{"formula": "CaH2F4", "sg": "Fddd", "xc": "DFT-PBEsol", "directional harmonic mean hole mass ⟨1/mh*⟩⁻¹ [m_e]": 4.258, "GH [GPa]": 24.36, "E_Hill [GPa]": 64.30, "νH": 0.320, "isotropic aggregate VP [km s⁻¹]": 5.884}
{"formula": "MgCd2Zn3Te6", "sg": "P3m1", "xc": "PBEsol+D3(BJ)", "directional harmonic mean hole mass ⟨1/mh*⟩⁻¹ [m_e]": 0.224}
{"formula": "WSe2 (tungsten diselenide)", "sg": "P-6m2", "case": "+5.4% shear strain between [11-20] and [1-100]", "xc": "mTASK", "directional harmonic mean hole mass ⟨1/mh*⟩⁻¹ [m_e]": 0.900, "expt.": "WSe2 (monolayer, P63/mmc): hole mass = 0.45 m_e (monolayer, temperature dependence of Shubnikov-de Haas oscillation amplitude)"}
{"formula": "C12H14Cl4N4O2Pt", "sg": "P-1", "case": "at 3 GPa", "xc": "HSE06+D3(BJ)", "remark": "doubtful", "directional harmonic mean hole mass ⟨1/mh*⟩⁻¹ [m_e]": 4.393}
{"formula": "CuMgAlSe3", "sg": "Cm", "xc": "DFT-r2SCAN", "remark": "doubtful", "directional harmonic mean hole mass ⟨1/mh*⟩⁻¹ [m_e]": 0.924}
{"formula": "PbGe2Br6", "sg": "C2/m", "xc": "DFT-PBEsol", "remark": "doubtful: it relaxed to a cell whose proportions differ from the given one's by over 8%", "directional harmonic mean hole mass ⟨1/mh*⟩⁻¹ [m_e]": 1.949}
{"formula": "Ga4Al4Se7S", "sg": "P3m1", "case": "+1.5% biaxial strain in the (0001) plane", "xc": "rVV10", "directional harmonic mean hole mass ⟨1/mh*⟩⁻¹ [m_e]": 0.177, "strain energy [meV/atom]": 3.653, "mean in-plane normal stress in the tension-positive convention [GPa]": 1.505}
{"formula": "monoclinic benzene (C6H6)", "sg": "P21/c", "xc": "r2SCAN+D3(BJ)", "remark": "doubtful", "directional harmonic mean hole mass ⟨1/mh*⟩⁻¹ [m_e]": 2.518}
{"formula": "CaMoSe4", "sg": "I41/a", "xc": "rMS-RPBEl", "directional harmonic mean hole mass ⟨1/mh*⟩⁻¹ [m_e]": 0.945}
{"formula": "Ca2Zn4S5Te", "sg": "P3", "xc": "DFT-r2SCAN", "directional harmonic mean hole mass ⟨1/mh*⟩⁻¹ [m_e]": 0.699}
{"formula": "AlInTa2O8", "sg": "Cm", "xc": "N12", "directional harmonic mean hole mass ⟨1/mh*⟩⁻¹ [m_e]": 3.077}
{"formula": "GeCl4 (germanium(IV) chloride)", "sg": "C2/c", "xc": "r2SCAN+D3(BJ)", "remark": "doubtful", "directional harmonic mean hole mass ⟨1/mh*⟩⁻¹ [m_e]": 3.813}